Simulation summary

KZnSb in #187; SCAN0; calculated smallest valence-to-conduction band gap at the same k-point: 1.967 eV
Ca₂AuO₂Br in #166, under biaxial strain of -4.5% in the (0001) plane; DFT-HSE06; calculated smallest valence-to-conduction band gap at the same k-point: 3.908 eV; total energy per atom referenced to zero strain: 34.47 meV per atom; avg. in-plane stress (+ = tension): -6.465 GPa
α-quartz SiO₂ in #154, +2% biaxial strain in (0001), no Poisson relaxation; DFT-HSE06; calculated smallest valence-to-conduction band gap at the same k-point: 7.994 eV; vs measured: unstrained SiO2 (P42/mnm): optical gap 8.75 eV (single crystal, 290 K, optical absorption threshold)
SrHfO3 in Cmcm, +3% biaxial strain in the (010) plane, other dimensions held; DFT-PBEsol; calculated smallest valence-to-conduction band gap at the same k-point: 3.789 eV; vs measured: SrHfO3 (Pnma): band gap 6.1 eV (film, spectroscopic ellipsometry)
Cs₃AuSeS in #161; DFT-HSE06; calculated smallest valence-to-conduction band gap at the same k-point: 2.944 eV
Cd₅STe₄ in #82, [001]–[110] shear strain: +2.25%; DFT-r2SCAN; calculated smallest valence-to-conduction band gap at the same k-point: 1.121 eV
BaAl₂ZrO₆ in #164; DFT-r2SCAN; calculated smallest valence-to-conduction band gap at the same k-point: 2.898 eV
Ba₃Ti₂O₇ in #42, [010] axis strained uniaxially by -2.25%; DFT-PBEsol; calculated smallest valence-to-conduction band gap at the same k-point: 2.489 eV